Computed values

formula & space group & case & theory & remark & result & lab value \\
\hline
monoclinic Nb2Ta2AsP3 & C2 & -2% strain applied along the [100] axis & GGA-PBE & doubtful & near-Fermi-level density of states (DOS, window half-width ≈ 0.2 eV) 0.109 states/eV per atom & - \\
orthorhombic Mg3PAs & Pmm2 & -3% (010) biaxial strain & GGA-PBEsol & without LO-TO splitting & highest phonon wavenumber at q = 0 (without LO–TO splitting) 385 cm-1 & - \\
hexagonal InTe & P-6m2 & +1.5% (0001) biaxial strain & r²SCAN & - & m_h* (harmonic average over directions) 0.095 m0 & unstrained InTe (tetragonal, I4/mcm): hole mass 0.26 m_e \\
GaAs & - & pressurized to 4 GPa & GGA-PBEsol & - & volume 21.5 Å³/atom & GaAs (F-43m) at ambient pressure: volume 22.59 Å³/atom (diffraction) \\